First-principles data

Formula & Symmetry & Case & Functional & Remark & Result & experimental value \\
\hline
CsMn2P2 & I4/mmm & - & DFT-LDA & - & near-Fermi-level density of states (DOS, window half-width ≈ 0.4 eV) 0.688 states/eV per atom; spin polarisation near the Fermi level -59.47 %; maximum local spin moment 2.035 μB & ordered moment = 2.94 μB (for Mn, 3.5 K, neutron powder diffraction) \\
Cs2CdCl3F & I4mm, tetragonal & - & SevenNet-l3i5 (machine-learned potential) & - & V/N 33.2 Å³/atom & - \\
Ce2Ni5Cu5 & Amm2, orthorhombic & - & SevenNet-0 (machine-learned potential) & - & V/N 14.3 Å³/atom & - \\
zirconium monosulfide & P4/nmm, tetragonal & substitutional Se on the S site, 1 in every 16 substituted & SevenNet-0 (machine-learned potential) & - & substitution energy E_sub 0.55 eV & - \\
β-NaFeO2-type magnesium silicon nitride(100) slab & - & film 13.3 angstroms in thickness & GGA-PBE & - & average nearest-neighbour interatomic distance 1.800 Å; distance between the top and bottom atomic planes of the slab 11.70 Å; separation of the closest pair of atoms 1.650 Å & - \\
La8O4Se3S5 & P1, triclinic & - & HSE06 hybrid DFT & - & calculated energy gap 3.09 eV & - \\
Cu3Ni(111) slab & Pm-3m, cubic & film 4.1 angstroms in thickness & r2SCAN meta-GGA & doubtful: it includes the strain energy of another functional's geometry & surface energy σ 1.74 J/m^2 & - \\
rutile-type silica & - & neutral H in an interstitial position, cell size N_atoms = 24 & GGA-PBE & - & calculated maximum gap around the Fermi energy 5.454 eV; calculated electronic gap between occupied and empty levels 0.000 eV & undoped SiO2 (P42/mnm): optical gap = 8.75 eV (single crystal, 290 K, optical absorption threshold) \\
MoSeTe & P-3m1, trigonal & two-dimensional (2D) nanosheet, 2-layer-thick film & HSE06@PBE & - & calculated energy gap 1.44 eV & - \\
B2 ruthenium aluminide(110) slab & Pm-3m, cubic & film 12.7 angstroms in thickness & GGA-PBE & - & electron work function 4.70 eV & - \\
Mg4ZnO5 & C2/m & (100) surface, 8.6 Å film & SCAN & - & calculated lowest direct bandgap 0.369 eV & - \\
InGa5AsP2Sb3 & Cm & - & DFT-LDA & - & calculated energy gap 0.00 eV & - \\
BaZnAsF & P4/nmm, tetragonal & neutral As vacancy, 32-atom host supercell, chemical potentials taken from the elemental phases & PET-OMat-S+D3(BJ) (machine-learned potential) & - & defect formation energy 2.37 eV & - \\
silicon carbide(010) slab & Cm, monoclinic & film 8.4 angstroms in thickness & GGA-PBE & - & electron work function 4.86 eV & SiC (phase not stated): work function = 3.5 eV (effective Richardson value, thermionic emission) \\
ordered WGe0.5Si0.5(11-20) slab & P-6m2, hexagonal & film 7.8 angstroms in thickness & GGA-PBE & - & electron work function 4.40 eV & - \\
TiIrO4(010) slab & Cmmm, orthorhombic & film 9.7 angstroms in thickness & GGA-PBEsol & - & surface energy σ 1.01 J/m^2 & - \\
Fe3Ni & Fm-3m, cubic & - & PET-OMat-S (machine-learned potential) & - & G_Hill 61.21 GPa; VRH Young's modulus 162.9 GPa; Voigt-Reuss-Hill Poisson ratio ν_VRH 0.331; longitudinal sound velocity v_l (polycrystalline) 5.441 km s⁻¹; isotropic aggregate V_S 2.736 km s⁻¹; Θ_D (elastic) 404.9 K & - \\
Si2CGe(11-20) slab & P3m1, trigonal & film 10.3 angstroms in thickness & GGA-PBEsol & - & electron work function 4.41 eV & - \\
4H-germanium(0001) slab & P63/mmc, hexagonal & H-passivated thin film, t = 6.7 Å & PW91 & - & electron affinity 4.18 eV & - \\
2H-niobium disulfide & - & neutral B in an interstitial position, supercell size: 24 atoms, chemical potential limit: Nb-rich & rSCAN & doubtful: it includes the strain energy of another functional's geometry & defect formation energy -0.35 eV & - \\
WMoSTe3 & C2/m, monoclinic & two-dimensional (2D) nanosheet, 1L & rVV10 & - & heat of formation -0.15 eV atom⁻¹ & - \\
Co2ZrSi2 & I4/mmm, tetragonal & substitutional Sb on the Si site, 1 in every 10 substituted & GGA-PBEsol & - & substitution energy E_sub 2.20 eV & - \\
Al3As2Sb & P3m1, trigonal & - & GGA-PBE & - & unit-cell parameter a 4.159 Å; lattice constant c 20.58 Å & - \\
B19 MoPt(001) slab & - & film 9.8 angstroms in thickness & MACE-MPA-0 (machine-learned potential) & - & surface energy σ 2.22 J/m^2 & - \\
rhombohedral bismuth & R-3m, rhombohedral & - & GGA-PBE & doubtful & near-Fermi-level density of states (DOS, window half-width ≈ 0.2 eV) 0.059 states/eV per atom & - \\
In5GaSbAs5 & Cm, monoclinic & - & GGA-PBEsol & - & excess enthalpy over a mechanical mixture of Cm In5GaAs6 and Cm In5GaSb6 9.310 meV per atom & - \\
Ru2CoNiAl4 & R-3m, rhombohedral & - & GGA-PBEsol & - & near-Fermi-level density of states (DOS, window half-width ≈ 0.4 eV) 0.257 states/eV per atom & - \\
Fe2O3 & R-3c & (0001) surface, 8.8 Å film & GGA-PBEsol & - & average nearest-neighbour interatomic distance 1.834 Å; distance between the top and bottom atomic planes of the slab 7.511 Å; separation of the closest pair of atoms 1.799 Å & - \\
ordered Si0.375Ge0.625 & P-43m, cubic & - & DFT-LDA & - & heat of formation 0.02 eV atom⁻¹ & - \\
LiAuAsCl & Pmmn & (010) surface, 7.1 Å film & GGA-PBE & - & electron work function 4.82 eV & - \\
bcc Fe & Im-3m & - & WC & - & net spin moment 2.09 μB per atom & saturation moment per atom = 2.21 μB (total moment, spin plus orbital) \\
TiSiCO6 & P2, monoclinic & - & PBEsol+U & doubtful: it includes the strain energy of another functional's geometry & excess enthalpy over a mechanical mixture of C222 TiSi2O6 and C222 TiC2O6 -0.749 meV per atom & - \\